Simulation summary

Q: What does r2SCAN give for Ba2Ca4Co6I3 (space group P-6m2) (remark: the magnetic order is undecided)?
A: The magnetic moment is 0.15 μB per atom.

Task: estimate the HSE06 result for forsterite (magnesium orthosilicate) (space group #62).
Answer: magnetic moment 0.00 μB per atom

Q: What does HSE06 give for NaAg3Ga20S32 (space group I-42m)?
A: The calculated band gap is 2.40 eV.

Q: What does r2SCAN give for a (114) slab of Ba3Au4Ga4 (space group #71)?
A: The work function is 2.92 eV.

Q: What does r²SCAN+rVV10 give for SrAu2Bi4 (space group #136)?
A: The magnetic moment is 0.00 μB per atom.

Task: estimate the rev-vdW-DF2 result for Bi8Se3 (space group #166).
Answer: magnetic moment 0.00 μB per atom

Q: What does G0W0 from r²SCAN (with r²SCAN's spin-orbit coupling added) give for Hg3In2Se5S (space group #146)?
A: The calculated least direct gap by G0W0 with spin-orbit coupling is 1.04 eV and the calculated excess of the least direct gap over the band gap by G0W0 with spin-orbit coupling is 0.00 eV.

Q: What does HSE06 give for pyrochlore Tb2Hf2O7 (remark: 4f levels left out)?
A: The calculated least direct gap is 4.81 eV.

Q: What does r2SCAN give for a (20-1) slab of Ga2Ti7O6 (space group #12) (remark: on the O side of (20−1), next to Ti)?
A: The barrier to splitting adsorbed CH4 in r2SCAN is 0.58 eV, the barrier to splitting gaseous CH4 in r2SCAN is 0.444 eV and the transition-state energy for splitting CH4 in r2SCAN is 0.44 eV.

Q: What does G0W0 from r²SCAN (with r²SCAN's spin-orbit coupling added) give for Ba3Lu2O6 (space group I4/mmm)?
A: The calculated least direct gap by G0W0 with spin-orbit coupling is 4.11 eV and the calculated excess of the least direct gap over the band gap by G0W0 with spin-orbit coupling is 0.00 eV.

Task: estimate the r2SCAN result for a (010) slab of Ca2NiIrO6 (space group #14).
Answer: surface energy 1.24 J/m²

Q: What does r2SCAN give for Zr2N2S (space group #164)?
A: The magnetic moment is 0.00 μB per atom.

Task: estimate the r2SCAN result for Ca2V2O7 (space group P-1).
Answer: magnetic moment 0.00 μB per atom

Task: estimate the r2SCAN result for a (111) slab of UHfNb2C4 (space group #10).
Answer: surface energy 1.69 J/m²

Q: What does r²SCAN+rVV10 give for AgSeO3 (space group #12)?
A: The magnetic moment is 0.00 μB per atom.

Q: What does the study of a defect in HSE06 (with r²SCAN's lattice and size correction) give for Y_Mg in wolframite-type magnesium molybdate?
A: The defect's donor level by HSE06, below the conduction-band bottom is 0.59 eV and the defect's deepest level by HSE06, from the nearer band edge is 0.59 eV.

Q: What does r²SCAN+rVV10 give for La2SnAs (space group #63)?
A: The volume is 30.8 Å³ per atom.

Q: What does r²SCAN+U give for ZrV2O6 (space group #8)?
A: The magnetic moment is 0.00 μB per atom.

Q: What does r2SCAN give for Sc6S5 (space group #12)?
A: The formation energy is -1.93 eV per atom.

Q: What does HSE06 give for TlAsO2 (space group Cc)?
A: The calculated band gap is 3.14 eV.

Task: estimate the r2SCAN result for Hf2Ga3Al (space group #65).
Answer: formation energy -0.49 eV per atom

Experiment gives BiAsO4 (phase not stated) a formation enthalpy of -795.21 kJ/mol (298.15 K).
Q: What does r2SCAN give for bismuth arsenate (BiAsO4) (space group #15)?
A: The formation energy is -0.94 eV per atom.

Task: estimate the r2SCAN result for Cs3Ca2I2Cl5 (space group I4/mmm).
Answer: formation energy -2.39 eV per atom

Q: What does HSE06+D3 give for Ag2InAlTe4 (space group I-4)?
A: The formation energy is -0.34 eV per atom.

Task: estimate the r²SCAN+U result for MnZrO3 (space group #161).
Answer: calculated band gap 3.64 eV

Q: What does r²SCAN, against HSE06's band edges give for N_i in calcium metagermanate perovskite (space group #62)?
A: The defect's donor level, below the conduction-band bottom is 1.78 eV, the defect's acceptor level, above the valence-band top is 3.26 eV and the defect's deepest level, from the nearer band edge is 1.78 eV.

Task: estimate the HSE06 result for CaIn2F8 (space group C2/m).
Answer: calculated band gap 6.92 eV

Q: What does r²SCAN+rVV10 give for a (0001) slab of Pb5Bi2S8 (space group #164)?
A: The surface energy is 0.14 J/m².

Q: What does r²SCAN+rVV10 give for the (102) surface of Cu3AsTe4 (space group I-42m)?
A: The work function is 5.14 eV.

Experiment gives Ag2BiO3 (Pnn2) a volume of 15.10 Å³/atom (diffraction).
Task: estimate the r²SCAN+rVV10 result for Ag2BiO3 (space group #34).
Answer: volume 15.0 Å³ per atom

Q: What does r2SCAN give for Cu9Ag (space group #12)?
A: The density is 9.36 g/cm³, the energy above competing phases is 48 meV/atom, the cohesive energy is 3.74 eV/atom and the states at Fermi level is 0.29 per eV per atom.

Q: What does r²SCAN+rVV10 give for the (10-17) surface of Bi2Sb2S3 (space group R-3m)?
A: The work function is 4.30 eV.